DFT results

## infinite-layer CuCaO₂, -1.5% (100) biaxial strain
PET-MAD-S 1.6 (machine-learned potential) results
cell volume per atom: 11 A^3/atom

## Zr₂HfSe₆ in P3̄m1, no. 164
MACE-MPA-0 (machine-learned potential) results
remark: doubtful: it relaxed to a cell whose proportions differ from the given one's by over 8%
formation enthalpy: -1.0 eV atom⁻¹

## TaScO₄ in P1̄, no. 2, uniaxial strain ε = +1.5% along [100]
PBEsol results
strain energy: 1.532 meV per atom
uniaxial stress (tension positive): 3.406 GPa

## PtPdGeSi in Pm, +1% biaxial strain in the (010) plane
vdW-DF-cx results
DOS near EF (about ±0.2 eV): 0.253 states/eV per atom

## Ca₂K₃SbO₆ in Fddd, no. 70, uniaxial strain ε = -1.2% along [010]
MACE-MPA-0+D3(BJ) (machine-learned potential) results
cell volume per atom: 15 A^3/atom

## ordered Ga₀.₅Al₀.₅P in Cm, no. 8, uniaxial strain ε = +1.2% along [010]
r²SCAN results
cell volume per atom: 21 A^3/atom

## Ti₃Ba₄O₁₀ in Cmce, no. 64, uniaxial strain ε = -2.4% along [010]
PBEsol results
remark: doubtful
orientationally averaged effective hole mass (harmonic average): 1.594 mₑ

## ordered Sn₀.₅Ge₀.₅Se₀.₅Te₀.₅ in Pmc2₁, no. 26, +1% (100) biaxial strain
rev-vdW-DF2 results
cell volume per atom: 28 A^3/atom

## Ba3Ti2SnO9 in Cmmm
rigid-ion Morse (force field) results
VRH shear modulus G: 89.31 GPa
VRH Young's modulus: 225.8 GPa
VRH Poisson's ratio: 0.264
polycrystalline longitudinal sound velocity: 6.572 km/s
vt (polycrystal): 3.721 km/s
Debye temperature from elastic constants: 521.0 K

## wurtzite CdO in P6₃mc, no. 186
PBE results
lowest ω_opt(Γ) (< 0 if imaginary): 59.20 cm^-1

## ordered Sr₀.₅Ca₀.₅CO₃ in Pmc2₁, no. 26, +0.75% (001) biaxial strain
r²SCAN results
a: 5.303 Å
cell length b: 6.455 Å
unit-cell parameter c: 7.279 Å
ρ: 3.302 g/cm^3
average nearest-neighbor distance ⟨dNN⟩: 1.523 Å
minimum distance from Sr to its nearest neighbors: 2.558 Å
experiment: Sr0.5Ca0.5CO3 (Pmc21): a = 5.214, b = 6.43, c = 7.301 Å (diffraction, on the paper's own axes)

## CaH₂O₂, two-dimensional crystal, in-plane strain: +1.5%, biaxial
PBE results
remark: without LO-TO splitting
highest-frequency Γ mode without LO–TO splitting: 3787 cm^-1

## Fe5Pt2 in C2/m
PBEsol results
mean distance between the platinum site and the 12 closest atoms: 2.644 Å

## ScInN2 in Pna21
LDA results
remark: doubtful
orientationally averaged effective hole mass (harmonic average): 2.908 mₑ

## Fe₂₁Ca₂B₆ in Fm3̄m, no. 225
PBE results
formation enthalpy: -0.1 eV atom⁻¹

## Sc₃B₅As₈ in Pm, no. 6
PBEsol results
DOS near EF (about ±0.4 eV): 0.273 states/eV per atom

## ScInGaN3 in P3m1, -2.4% biaxial strain in the (10-10) plane
PBE results
computed direct band gap: 1.626 eV

## MoO3 in Ama2
r²SCAN+D3(BJ) results
cell volume per atom: 15 A^3/atom
experiment: MoO3 (Pnma): volume = 12.69 Å³/atom (diffraction)

## L21 Co₂MnSb
PBE results
magnetization M: 1.5 μB per atom

## MgO in P4₂/mnm, no. 136, uniaxial strain ε = +1% along [001]
PBEsol results
orientationally averaged effective hole mass (harmonic average): 1.944 mₑ
strain energy: 0.437 meV per atom
uniaxial stress (tension positive): 1.162 GPa

## NiVS4 in P-6m2
PBE+D3(BJ) results
magnetization M: 0.1 μB per atom

## CuLi₂NaS₂ in P6̄m2, no. 187
PET-OMat-S (machine-learned potential) results
elastic stiffness c11: 62.63 GPa
elastic stiffness c12: 94.34 GPa
elastic stiffness c13: 23.91 GPa
elastic stiffness c33: 51.29 GPa
elastic stiffness c44: 16.40 GPa

## ordered TiSi₀.₅Ge₀.₅ in Pmma, no. 51
SCAN results
formation enthalpy: -0.4 eV atom⁻¹

## Sr2HfZrO6 in P4/m, on the lattice of Sr2HfTiO6
PBEsol results
orientationally averaged effective hole mass (harmonic average): 1.190 mₑ